DFT results

hybrid DFT (HSE06) gives Zn$_2$SnSe$_3$S (space group Cm) a theoretical density of 4.834 g/cc, a mean NN distance of 2.420 Å, a unit-cell edge length a of 8.065 Å, a b-axis length of 7.979 Å, a c of 6.809 Å and an angle between the a and c axes of the conventional cell of 125.6 degrees.

hybrid DFT (HSE06) predicts that Nb$_6$VPt (space group Pm$\bar{3}$) has an electronic density of states near the Fermi level (within about 0.2 eV) of 0.936 states/eV per atom.

optB88-vdW predicts that Nb$_7$Au (space group P4/mmm) has an atomic volume of 18.2 A^3/atom.

r2SCAN+SOC predicts that VCu$_3$ (space group Fm$\bar{3}$m) has an electronic density of states near the Fermi level (within about 0.2 eV) of 0.531 states/eV per atom.

DFT (r2SCAN) gives LaRhP (space group I4$_1$md) (under uniaxial strain of -2.4% in the [110] direction) an average transverse strain of 0.798 %.

r2SCAN+SOC gives HfTi$_2$Pt$_9$ (space group P$\bar{3}$m1) an electronic density of states near the Fermi level (within about 0.4 eV) of 0.540 states/eV per atom and an E$_{mix}$ (ref. TiPt$_3$ and HfPt$_3$, both Pm$\bar{3}$m) of 7.956 meV per atom.

PET-OMAD-S (machine-learned potential) predicts that AgSnSb (space group F-43m) has a formation enthalpy of 0.06 eV per atom.

DFT (r2SCAN) gives vacancy-ordered double perovskite rubidium hexachlorostannate (under uniaxial strain of -2% in the [001] direction) an atomic volume of 29.1 A^3/atom. When unstrained Rb2SnCl6 (Fm-3m) is measured, the volume is 28.94 Å³/atom (diffraction).